formula; symmetry; system; functional; result; observed
KNi2Se2; I4/mmm; at 12 GPa; DFT (PBEsol); computed band gap 0.00 eV; KNi2Se2 (I4/mmm) at ambient pressure: band gap = 0 eV (a metal, no gap)
MgHgMo₂N₄; P3̄m1; -; optB88-vdW; density of states within about 0.2 eV of the Fermi level 0.387 states/eV per atom; -
HfZrRh₂P₂; R3m; -; hybrid DFT (HSE06); computed band gap 1.80 eV; -
SrSnF₆; R3̄; -; DFT (PBEsol); formation energy -3.05 eV per atom; -